Calculated properties

GW (G0W0 from PBE) predicts that InSc2YN4 in P4mm (under 5 GPa pressure) has a computed bandgap energy of 1.15 eV.
In experiments on CuCrO2 (R-3m), the ordered moment is 2.8 μB (for Cr, give or take 0.2, the largest moment of an elliptical helix, at 5 K, by neutron diffraction, on a single crystal). LDA predicts that 3R-cuprous chromite (remark: not the ground state) has a largest local magnetic moment (spin contribution) of 2.748 μ_B.
r²SCAN gives NiIrTi2Si2 in Pmn2_1 (-1.5% isotropic strain within the (100) plane) a maximum first-shell bond length around iridium of 2.381 angstrom and a perpendicular strain ε⊥ along the (100) normal of 1.495 %.
PET-OMat-S (machine-learned potential) predicts that MoTiN2 in P-6m2 has a lowest Γ-point phonon frequency excluding acoustic modes (imaginary reported as negative) of 205.5 1/cm.
rev-vdW-DF2 gives SnCoRu2 in Fm-3m an E_f of 0.17 eV/atom.
Experiment gives FeNi3 (Pm-3m) a volume of 11.14 Å³/atom (diffraction). EAM (force field) predicts that FeNi3 in I4/mmm has a volume of 10.5 A^3/atom.
optB86b-vdW gives rock salt yttrium arsenide in Fm-3m a mean density of states in a window of roughly ±0.2 eV centred on EF of 0.113 states/eV per atom, an arithmetic mean of the Voigt and Reuss shear moduli of 54.02 GPa, a Young's modulus E in the Hill approximation of 132.5 GPa, an elastic modulus C11 of 196.5 GPa, an elastic modulus C12 of 22.94 GPa and an elastic modulus C44 of 38.95 GPa.
As measured, LaAlO3 (R-3c) has a band gap of 5.6 eV (single crystal, optical measurement). revPBE predicts that cubic LaAlO3 in Pm-3m has a computed bandgap energy of 3.55 eV.